DFT results

InGaAl2N4 (R-3m) (+1% biaxial strain in the (0001) plane) was studied in revTPSS, where its calculated smallest valence-to-conduction band gap at the same k-point equals 2.522 eV.
Within HSE12s, Al3PSb2 (No. 119) (at 6 GPa) is found to have a calculated smallest valence-to-conduction band gap at the same k-point of 1.394 eV.
Within HSE, ordered Ba0.5Sr0.5AgTeF (No. 99) is found to have a calculated smallest valence-to-conduction band gap at the same k-point of 2.308 eV.
Within HSE, B5N4P (No. 82) (+2.4% uniaxial strain along [001]) is found to have a calculated smallest valence-to-conduction band gap at the same k-point of 4.686 eV.
MgPbHg2S4 (No. 8) was studied in HISS, where its calculated smallest valence-to-conduction band gap at the same k-point equals 2.039 eV and its orientationally averaged effective hole mass (harmonic average) equals 0.808 m_0.
Within r²SCAN0, CaSnF6 (No. 225) is found to have a calculated smallest valence-to-conduction band gap at the same k-point of 9.452 eV.
Within B3LYP, Ag2AlBSe4 (No. 82) is found to have a calculated smallest valence-to-conduction band gap at the same k-point of 2.740 eV.
Within GGA-PBEsol, zinc-blende gallium monoarsenide is found to have a calculated smallest valence-to-conduction band gap at the same k-point of 0.421 eV. In experiments on it, the band gap is 1.43 eV (sphalerite, at Γ).
Within LDA (VWN), Ag2CuPS4 (No. 82) is found to have a calculated smallest valence-to-conduction band gap at the same k-point of 1.095 eV.
Within DFT-LDA, CdB2GeO6 (No. 148) is found to have a calculated smallest valence-to-conduction band gap at the same k-point of 3.831 eV.
Within HSE06+D3, AsSeCl (No. 156) (at 1 GPa) is found to have a calculated smallest valence-to-conduction band gap at the same k-point of 1.744 eV.
BaZn2P2 (No. 164) (on the lattice of SrZn2P2) was studied in HSE06@PBE, where its calculated smallest valence-to-conduction band gap at the same k-point equals 1.625 eV.
Mg2LiAlSe4 (No. 8) was studied in HSE, where its calculated smallest valence-to-conduction band gap at the same k-point equals 2.868 eV.
zinc fluosilicate (No. 225) was studied in HSE, where its calculated smallest valence-to-conduction band gap at the same k-point equals 8.263 eV.
MgY2SiO6 (No. 87) was studied in WC, where its calculated smallest valence-to-conduction band gap at the same k-point equals 3.699 eV.
Within AK13, PbB2GeO6 (No. 148) is found to have a calculated smallest valence-to-conduction band gap at the same k-point of 5.242 eV.
Within MN15, h-BN (P63/mmc) (+2.4% biaxial strain in the (0001) plane, other dimensions held) is found to have a calculated smallest valence-to-conduction band gap at the same k-point of 7.368 eV. Experimentally, BN (hexagonal (layered), P63/mmc) has a smallest direct gap of 6.42 eV (film, 300 K, photocurrent excitation spectroscopy).
Within DD-r²SCANH, ordered Sc0.5Al0.5N (No. 123) is found to have a calculated smallest valence-to-conduction band gap at the same k-point of 1.789 eV.
Rb2MgGeTe4 (No. 121) (-0.8% biaxial strain in the (100) plane) was studied in HSE, where its calculated smallest valence-to-conduction band gap at the same k-point equals 1.741 eV.
Within HISS, ordered In0.2Al0.8As0.8Sb0.2 (No. 119) (on the lattice of GaAl4As4Sb) is found to have a calculated smallest valence-to-conduction band gap at the same k-point of 2.029 eV.
MgAl4As4Se (No. 160) was studied in GW (G0W0 from r²SCAN), where its calculated smallest valence-to-conduction band gap at the same k-point equals 2.788 eV.
Pb3Zn2S3Te2 (No. 160) was studied in vdW-DF (remark: doubtful: the cells may differ in a second way, such as a distortion that only some of them made, so their differences needn't come from the stated change), where its calculated smallest valence-to-conduction band gap at the same k-point equals 0.586 eV.
ordered Sr0.8Ba0.2S (No. 139) was studied in HSE, where its calculated smallest valence-to-conduction band gap at the same k-point equals 3.340 eV.
Within r²SCAN50, B2PSb (No. 160) (+4.5% biaxial strain in the (11-20) plane, other dimensions held) is found to have a calculated smallest valence-to-conduction band gap at the same k-point of 3.692 eV.
Within HSE, Ba2YAg5S6 (No. 12) (+1% biaxial strain in the (010) plane) is found to have a calculated smallest valence-to-conduction band gap at the same k-point of 2.311 eV.
MgScNO (No. 123) (at 3 GPa) was studied in HSE, where its calculated smallest valence-to-conduction band gap at the same k-point equals 1.999 eV.
SiC (P3m1) (-1.5% uniaxial strain along [11-20]) was studied in HSE, where its calculated smallest valence-to-conduction band gap at the same k-point equals 3.784 eV, its strain energy Es equals 3.696 meV atom⁻¹ and its stress along the uniaxial loading direction (positive for tension) equals -7.754 GPa. Experiment gives unstrained SiC (3C, F-43m) a smallest direct gap of 5.8 eV (X5v-X1c critical point transition, assigned with band calculation, reflectivity).
tin monocarbide (No. 136) (+1% uniaxial strain along [001], other dimensions held) was studied in r²SCANh, where its calculated smallest valence-to-conduction band gap at the same k-point equals 1.706 eV.
CsHg2GaSe4 (No. 23) was studied in DD-r²SCANH, where its calculated smallest valence-to-conduction band gap at the same k-point equals 2.820 eV.
Within RS-DDH, ScAsO3 (No. 160) is found to have a calculated smallest valence-to-conduction band gap at the same k-point of 6.657 eV.
LiSr4B3N6 (Im-3m) was studied in r²SCAN0, where its calculated smallest valence-to-conduction band gap at the same k-point equals 5.200 eV.
Within evGW0@PBEsol, ZnIn2Se4 (P-42m) (+2% biaxial strain in the (001) plane, other dimensions held) is found to have a calculated smallest valence-to-conduction band gap at the same k-point of 1.659 eV. Measurements on unstrained ZnIn2Se4 (alloy, I-42m) find a smallest direct gap of 1.82 eV.